| crystal | symmetry | system | functional | remark | highest Γ-point phonon frequency [cm⁻¹] | measured |
|---|---|---|---|---|---|---|
| Si-III | - | - | MACE-MPA-0 (machine-learned potential) | without LO-TO splitting | 314 | Si (diamond cubic, Fd-3m): highest zone-centre phonon 520 cm⁻¹ (single crystal, micro-Raman) |
| Zn<sub>3</sub>Hg<sub>2</sub>S<sub>2</sub>Te<sub>3</sub> | #44 | +2% uniaxial strain along [100] | PET-MAD-S 1.6 (machine-learned potential) | without LO-TO splitting | 267 | - |
| AlIrCoTi | #47 | - | PET-OMat-S (machine-learned potential) | without LO-TO splitting | 359 | - |
| HfSi<sub>3</sub>CGe<sub>3</sub> | #160 | - | r²SCAN | without LO-TO splitting | 688 | - |
| SnSr<sub>2</sub>I<sub>6</sub> | #12 | +3% biaxial strain in the (001) plane | HSE06+D3(BJ) | without LO-TO splitting | 145 | - |
| SrCaSb | I4/mmm | at 8 GPa | BEEF-vdW | without LO-TO splitting | 240 | - |
| B19 PtTi | - | +3% uniaxial strain along [001] | MEAM (force field) | without LO-TO splitting | 304 | - |
| BiIn<sub>4</sub>Sb<sub>2</sub>Se | #121 | +2% biaxial strain in the (100) plane, other dimensions held | GGA-PBEsol | without LO-TO splitting | 157 | - |
| Ni<sub>2</sub>Pt<sub>7</sub> | #162 | - | GGA-PBEsol | without LO-TO splitting | 215 | - |
| Rb<sub>2</sub>TeS<sub>2</sub> | #36 | - | GGA-PBEsol | without LO-TO splitting | 317 | - |
| Zr<sub>3</sub>N<sub>4</sub> | #166 | -1.6% biaxial strain in the (0001) plane | r²SCAN | without LO-TO splitting | 709 | - |
| GaAuLaCd | #216 | - | GGA-PBEsol | without LO-TO splitting | 150 | - |
| ordered In<sub>0.25</sub>Ga<sub>0.75</sub>N | #25 | - | GGA-PBEsol | without LO-TO splitting | 666 | - |
| NOBrF<sub>4</sub> | #108 | at 3 GPa | vdW-DF-cx | without LO-TO splitting | 2052 | - |
| AlMg<sub>3</sub>Ba<sub>2</sub> | #166 | - | GGA-PBEsol | without LO-TO splitting | 236 | - |
| rocksalt HgS | - | - | r²SCAN | without LO-TO splitting | 125 | HgS (cinnabar, P3121): highest zone-centre phonon 347.6 cm⁻¹ (powder, Raman spectroscopy) |